DFT results

compound	symmetry	system	theory	remark	result	experiment
cubic PTO	-	input space group Pmmm, No. 47	GGA-PBEsol	-	computed Eg (direct) 1.561 eV	-
alpha-quartz-type carbon dioxide	-	-	HSE06@PBE	-	computed Eg (direct) 8.769 eV	-
zinc telluride	P6₄22	-	bond-order (force field)	doubtful: it relaxed to a cell whose proportions differ from the given one's by over 8%	volume per atom 25 A^3/atom	ZnTe (F-43m): volume = 28.08 Å³/atom (diffraction)
CdPbBr₄	-	atomically thin sheet, under an in-plane biaxial strain of +1%	GGA-PBE	-	E_vac − E_CBM 3.9 eV	-
Be₂KBO₃F₂	R32	15 GPa	r²SCAN	-	volume per atom 9 A^3/atom	Be2KBO3F2 (R32) at ambient pressure: volume = 11.78 Å³/atom (diffraction)
Al₃YN₄	C2/m	-	GGA-PBEsol	-	effective mass of electrons 0.46 m_0	-
Sr2RuNbO6	I4/m	-	GGA-PBEsol	-	magnetic moment per atom 0.1 μ_B/atom	-
PbCdO₂	-	atomically thin sheet, under an in-plane biaxial strain of +2%	GGA-PBEsol	-	E_vac − E_CBM 2.4 eV	-
Cu₂AgMoTi	I4mm	-	MACE-MPA-0 (machine-learned potential)	-	formation enthalpy 0.2 eV per atom	-
MoW	R3̄m	-	MACE-MPA-0 (machine-learned potential)	-	formation enthalpy 0.4 eV per atom	-
Ag8Cu3Co2O10	Cm	-	r²SCAN	-	highest spin magnetic moment among all atomic sites 1.790 μ_B	-
HfZrSe4	-	sheet, +2% biaxial strain in its plane	GGA-PBEsol	doubtful	effective mass of electrons 0.32 m_0	-
ZnMgO₂	Ima2	-	GGA-PBE	-	formation enthalpy -2.0 eV per atom	-
WMoS₄	C2/m	-1% (100) biaxial strain	PBE+D3(BJ)	doubtful	effective mass of electrons 0.53 m_0	-
NbTaNa₂O₆	R3	uniaxial strain ∥ [0001]: -0.5%	GGA-PBE	-	ΔE vs. the undeformed cell 0.210 meV per atom; axial stress under uniaxial loading (tensile positive) -0.854 GPa	-
hexagonal Ge2Sb2Te5	P-3m1	-1% uniaxial strain along [1-100]	rev-vdW-DF2	-	ΔE vs. the undeformed cell 0.601 meV per atom; axial stress under uniaxial loading (tensile positive) -0.633 GPa	-